When tetragonal TiNbCN (P4/mmm, tetragonal) is calculated with MS2, the energy of formation is -1.07 eV/atom.
We ran DFT-PBEsol on TlAlSSe (R3m) and found that its energy of formation is -0.74 eV/atom.
We ran PBE+D3(BJ) on tetragonal GePbCSn (P-4m2, tetragonal) (remark: doubtful) and found that its density of states within about 0.2 eV of the Fermi level is 0.205 states/eV per atom.
When cubic perovskite potassium niobium oxide (ε_biax = +3% in the (001) plane) is calculated with PET-MAD-S 1.6+D3(BJ) (machine-learned potential), the volume is 13.3 Å³/atom. In the lab, unstrained KNbO3 (P4mm) shows a volume of 12.98 Å³/atom (diffraction).
We ran rev-vdW-DF2 on a two-dimensional structure of NbWSe4 (niobium tungsten selenide) and found that its work function is 5.56 eV.
When Cd6S3Se2Te (P3m1) is calculated with DFT-PBE, the volume is 28.7 Å³/atom.
When orthorhombic SnHgSeTe (Pmm2, orthorhombic) (-3% axial strain along [001] at fixed cross-section) is calculated with MACE-MPA-0 (machine-learned potential), the energy relative to the unstrained cell is 1.916 meV/atom and the uniaxial stress, positive in tension is -0.668 GPa.
When rhombohedral Mn3FeSi4 (manganese iron silicide) (R3, rhombohedral) (uniaxial strain ε = -1% along [0001]) is calculated with DFT-PBE, the volume is 11.3 Å³/atom.
We ran PBE+D3(BJ) on rhombohedral Mo2PSe2 (R-3m, rhombohedral) (in the unit cell of Mo2PTe2) and found that its density of states within about 0.2 eV of the Fermi level is 0.805 states/eV per atom, its spin polarisation near the Fermi level is 38.63 % and its largest spin moment on one atom is 0.254 μB.
When tetragonal RuCoSi2 (ruthenium cobalt silicide) (P4/mmm, tetragonal) is calculated with DFT-PBE, the density of states within about 0.2 eV of the Fermi level is 0.439 states/eV per atom and the mean Fermi velocity is 4.074 10⁵ m/s.
When ReO3-type tungstic oxide (ε_biax = +2% in the (110) plane) is calculated with DFT-PBEsol, the lowest optical phonon at the zone centre (negative if imaginary) is -352.9 cm⁻¹.
We ran PBE+D3(BJ) on MoVS4 (P-6m2) (-2.4% biaxial strain in the (0001) plane) and found that its density of states within about 0.2 eV of the Fermi level is 0.356 states/eV per atom, its spin polarisation near the Fermi level is -20.06 %, its largest spin moment on one atom is 0.487 μB, its energy relative to the unstrained cell is 16.07 meV/atom and its mean in-plane stress, positive in tension is -6.521 GPa.
We ran GFN1-xTB (tight binding) on rhombohedral ordered Ge0.5Si1.5C3 (R3m, rhombohedral) and found that its density of states within about 0.2 eV of the Fermi level is 0.162 states/eV per atom.
We ran DFT-PBEsol on BAlN2 (P-4m2) and found that its static permittivity is 10.3.
We ran DFT-PBEsol on monoclinic PtNiGeSi (P21/m, monoclinic) and found that its density of states within about 0.2 eV of the Fermi level is 0.365 states/eV per atom.
We ran r2SCAN+D3(BJ) on hexagonal ordered MoS0.5Se1.5 (P-6m2, hexagonal) and found that its calculated band gap is 0.44 eV.